trigonal Mo$_2$TlScO$_8$ (P$\bar{3}$m1, no. 164) was studied in DFT-PBEsol, where its cell parameter a equals 5.809 Å, its c lattice constant equals 7.346 Å, its mass density equals 4.402 g cm⁻³, its mean distance to the closest neighbouring atom equals 1.885 Å, its shortest Mo–X distance (X in the first shell) equals 1.726 Å and its largest Mo–ligand distance in the first coordination shell equals 1.783 Å. B3PAs2 (Imm2) (+1.6% biaxial strain in the (100) plane) was studied in DFT-r2SCAN, where its cell parameter a equals 3.311 Å, its unit-cell parameter b equals 10.13 Å, its c lattice constant equals 4.777 Å, its mass density equals 4.420 g cm⁻³, its mean distance to the closest neighbouring atom equals 2.015 Å and its shortest As–X distance (X in the first shell) equals 2.068 Å. Within PBE+D3(BJ), hexagonal GaBNAs (P$\bar{6}$m2, no. 187) is found to have a cell parameter a of 3.294 Å, a c lattice constant of 6.780 Å, a mass density of 4.416 g cm⁻³, a mean distance to the closest neighbouring atom of 1.902 Å, a shortest B–X distance (X in the first shell) of 1.902 Å and a largest B–ligand distance in the first coordination shell of 1.902 Å. Within DFT-PBE, orthorhombic CoB (Cmcm, no. 63) (uniaxially strained by +1.2% along [100]) is found to have a cell parameter a of 2.895 Å, a unit-cell parameter b of 7.170 Å, a c lattice constant of 3.022 Å, a mass density of 7.385 g cm⁻³, a mean distance to the closest neighbouring atom of 1.952 Å and a shortest B–X distance (X in the first shell) of 1.833 Å. In experiments on unstrained CoB (orthorhombic, Pnma), the density is 7.25 g/cm³. rhombohedral TiHfCs$_4$Cl$_{12}$ (R$\bar{3}$m, no. 166) (at 4 gigapascals) was studied in DFT-PBEsol, where its cell parameter a equals 6.828 Å, its c lattice constant equals 33.41 Å, its mass density equals 4.370 g cm⁻³, its mean distance to the closest neighbouring atom equals 2.598 Å, its shortest Cs–X distance (X in the first shell) equals 3.391 Å and its largest Cs–ligand distance in the first coordination shell equals 3.434 Å. RuCo2NiSi8 (Cmmm) (at 7.5 GPa) was studied in DFT-PBEsol, where its cell parameter a equals 7.505 Å, its unit-cell parameter b equals 10.85 Å, its c lattice constant equals 3.739 Å, its mass density equals 5.482 g cm⁻³, its mean distance to the closest neighbouring atom equals 2.284 Å and its shortest Si–X distance (X in the first shell) equals 2.252 Å. Within PBE+U, hexagonal GaRh$_2$Eu (P6$_3$/mmc, no. 194) is found to have a cell parameter a of 5.658 Å and a c lattice constant of 16.03 Å. Within DFT-PBEsol, tetragonal GaSc$_2$N$_3$ (I4/mmm, no. 139) (uniaxially strained by -3.6% along [001]) is found to have a cell parameter a of 3.162 Å, a c lattice constant of 12.68 Å, a mass density of 5.281 g cm⁻³, a mean distance to the closest neighbouring atom of 2.072 Å, a shortest N–X distance (X in the first shell) of 2.067 Å and a largest N–ligand distance in the first coordination shell of 2.236 Å. Within DFT-PBE, Cs4SnPI3 (P-6m2) is found to have a cell parameter a of 11.10 Å, a c lattice constant of 4.943 Å, a mass density of 3.341 g cm⁻³ and a mean distance to the closest neighbouring atom of 3.494 Å. Within DFT-r2SCAN, rhombohedral BiTi$_2$LaO$_6$ (R32, no. 155) is found to have a cell parameter a of 5.694 Å, a c lattice constant of 13.06 Å, a mass density of 7.328 g cm⁻³, a mean distance to the closest neighbouring atom of 2.092 Å, a shortest La–X distance (X in the first shell) of 2.435 Å and a largest La–ligand distance in the first coordination shell of 2.758 Å. Within DFT-r2SCAN, monoclinic Ni$_2$Pt$_2$SiGe$_3$ (Pm, no. 6) is found to have a cell parameter a of 5.480 Å, a unit-cell parameter b of 3.576 Å, a c lattice constant of 5.983 Å, a mass density of 10.67 g cm⁻³, a mean distance to the closest neighbouring atom of 2.395 Å and a conventional unit-cell parameter β of 90.48 degrees. trigonal SnZnN$_2$ (P3m1, no. 156) was studied in DFT-PBEsol, where its cell parameter a equals 3.381 Å, its c lattice constant equals 5.463 Å, its mass density equals 6.511 g cm⁻³ and its mean distance to the closest neighbouring atom equals 2.039 Å. Within DFT-PBE, cubic Cd$_2$Ni$_3$Si$_3$P$_6$ (I$\bar{4}$3m, no. 217) is found to have a cell parameter a of 9.789 Å. Within r2SCAN+D3(BJ), trigonal TaSnTiS$_6$ (P3m1, no. 156) ((0001)-plane biaxial strain: -1%) is found to have a cell parameter a of 3.447 Å, a c lattice constant of 17.62 Å, a mass density of 4.943 g cm⁻³, a mean distance to the closest neighbouring atom of 2.473 Å, a shortest S–X distance (X in the first shell) of 2.426 Å and a largest S–ligand distance in the first coordination shell of 2.515 Å. tetragonal AlTiBi$_2$O$_6$ (I4/m, no. 87) (at 6 gigapascals) was studied in DFT (LDA), where its cell parameter a equals 5.276 Å, its c lattice constant equals 7.761 Å, its mass density equals 9.051 g cm⁻³, its mean distance to the closest neighbouring atom equals 1.998 Å, its shortest Ti–X distance (X in the first shell) equals 1.941 Å and its largest Ti–ligand distance in the first coordination shell equals 1.976 Å. Within DFT-r2SCAN, NaGaSeTe (P4mm) is found to have a cell parameter a of 3.456 Å, a c lattice constant of 8.244 Å, a mass density of 5.046 g cm⁻³ and a mean distance to the closest neighbouring atom of 2.991 Å. PdNiGe2 (Pmn21) (-2.4% biaxial strain in the (001) plane) was studied in DFT-PBEsol, where its cell parameter a equals 3.434 Å, its unit-cell parameter b equals 5.404 Å, its c lattice constant equals 6.164 Å, its mass density equals 9.012 g cm⁻³, its mean distance to the closest neighbouring atom equals 2.398 Å and its shortest Ge–X distance (X in the first shell) equals 2.384 Å. rhombohedral Al$_2$In$_3$As$_2$Sb$_3$ (R3m, no. 160) was studied in DFT-PBE, where its cell parameter a equals 4.444 Å, its c lattice constant equals 54.54 Å, its mass density equals 4.880 g cm⁻³, its mean distance to the closest neighbouring atom equals 2.666 Å, its shortest Al–X distance (X in the first shell) equals 2.481 Å and its largest Al–ligand distance in the first coordination shell equals 2.710 Å. Within DFT-PBEsol, orthorhombic TaScO$_4$ (Cmmm, no. 65) ((001)-plane biaxial strain: +0.8%) is found to have a cell parameter a of 6.713 Å, a unit-cell parameter b of 6.907 Å, a c lattice constant of 3.098 Å, a mass density of 6.703 g cm⁻³, a mean distance to the closest neighbouring atom of 2.003 Å and a shortest Sc–X distance (X in the first shell) of 2.079 Å. tetragonal CdLiH$_2$ (P4/mmm, no. 123) (at 10 gigapascals) was studied in DFT-r2SCAN, where its cell parameter a equals 3.777 Å, its c lattice constant equals 2.827 Å, its mass density equals 4.998 g cm⁻³, its mean distance to the closest neighbouring atom equals 2.006 Å, its shortest Cd–X distance (X in the first shell) equals 1.888 Å and its largest Cd–ligand distance in the first coordination shell equals 1.888 Å. Ag4TiSe2S2 (P-421m) was studied in DFT-PBEsol, where its cell parameter a equals 5.985 Å, its c lattice constant equals 11.18 Å, its mass density equals 5.818 g cm⁻³ and its mean distance to the closest neighbouring atom equals 2.434 Å. Rb4Mg3MnF12 (R-3m) was studied in PBE+U, where its cell parameter a equals 6.053 Å and its c lattice constant equals 29.68 Å. Within DFT-PBE, monoclinic In$_2$Ge$_2$O$_7$ ((010)-plane biaxial strain: +3.6%) is found to have a cell parameter a of 7.008 Å, a unit-cell parameter b of 8.601 Å, a c lattice constant of 5.189 Å, a mass density of 5.295 g cm⁻³, a mean distance to the closest neighbouring atom of 1.849 Å and a shortest Ge–X distance (X in the first shell) of 1.761 Å. In experiments on In2Ge2O7 (C2/m), a = 6.647, b = 8.773, c = 4.918 Å (300 K, X-ray diffraction, on the paper's own axes). Within DFT-PBEsol, orthorhombic AlCuNBr (I2$_1$2$_1$2$_1$, no. 24) is found to have a cell parameter a of 4.837 Å, a unit-cell parameter b of 4.894 Å, a c lattice constant of 10.96 Å, a mass density of 4.723 g cm⁻³, a mean distance to the closest neighbouring atom of 2.017 Å and a shortest N–X distance (X in the first shell) of 1.830 Å. orthorhombic CoLi$_3$Rb$_2$O$_4$ (Ibam, no. 72) was studied in PBE+U, where its cell parameter a equals 4.982 Å, its unit-cell parameter b equals 9.919 Å and its c lattice constant equals 11.39 Å. monoclinic Th$_3$B$_2$C$_3$ (P2/m, no. 10) (uniaxially strained by +2% along [001]) was studied in DFT-r2SCAN, where its cell parameter a equals 3.733 Å, its unit-cell parameter b equals 3.781 Å, its c lattice constant equals 9.433 Å, its mass density equals 9.546 g cm⁻³, its mean distance to the closest neighbouring atom equals 2.077 Å and its shortest Th–X distance (X in the first shell) equals 2.573 Å. In the lab, Th3B2C3 (P2/m) shows a = 3.703 Å (single crystal, single-crystal X-ray diffraction, on the paper's own axes). In the lab, unstrained Th3B2C3 (P2/m) shows a density of 9.94 g/cm³ (from unit cell). tetragonal Ga$_7$As$_6$Sb (I$\bar{4}$m2, no. 119) ((001)-plane biaxial strain: +1.6%) was studied in DFT-PBEsol, where its cell parameter a equals 4.121 Å, its c lattice constant equals 39.37 Å, its mass density equals 5.261 g cm⁻³, its mean distance to the closest neighbouring atom equals 2.486 Å, its shortest Sb–X distance (X in the first shell) equals 2.601 Å and its largest Sb–ligand distance in the first coordination shell equals 2.601 Å. In2GeSiO7 (Cm) (+2% biaxial strain in the (010) plane) was studied in DFT-PBEsol, where its cell parameter a equals 6.721 Å, its unit-cell parameter b equals 8.565 Å, its c lattice constant equals 4.943 Å, its mass density equals 5.278 g cm⁻³, its mean distance to the closest neighbouring atom equals 1.767 Å and its shortest O–X distance (X in the first shell) equals 1.621 Å. Within DFT-PBEsol, monoclinic Si$_5$Ge$_7$ (Cm, no. 8) (at 1 gigapascals) is found to have a cell parameter a of 14.59 Å, a unit-cell parameter b of 3.913 Å, a c lattice constant of 9.362 Å, a mass density of 4.195 g cm⁻³, a mean distance to the closest neighbouring atom of 2.389 Å and a shortest Si–X distance (X in the first shell) of 2.368 Å. trigonal SnVS$_3$Se (P3m1, no. 156) (uniaxially strained by -1.2% along [1$\bar{1}$00]) was studied in PBE+D3(BJ), where its cell parameter a equals 3.486 Å, its c lattice constant equals 11.56 Å, its mass density equals 4.666 g cm⁻³, its mean distance to the closest neighbouring atom equals 2.488 Å, its shortest Se–X distance (X in the first shell) equals 2.655 Å and its largest Se–ligand distance in the first coordination shell equals 2.655 Å. tetragonal TiCuLi$_2$NaSe$_4$ (P$\bar{4}$2m, no. 111) was studied in DFT-PBE, where its cell parameter a equals 6.294 Å, its c lattice constant equals 5.745 Å, its mass density equals 3.387 g cm⁻³ and its mean distance to the closest neighbouring atom equals 2.514 Å. Within DFT-PBE, monoclinic NbVO$_4$ (P2$_1$/c, no. 14) (AFM stacking of FM (001) layers) is found to have a cell parameter a of 5.599 Å, a unit-cell parameter b of 4.735 Å, a c lattice constant of 5.605 Å, a mass density of 5.149 g cm⁻³ and a mean distance to the closest neighbouring atom of 1.995 Å.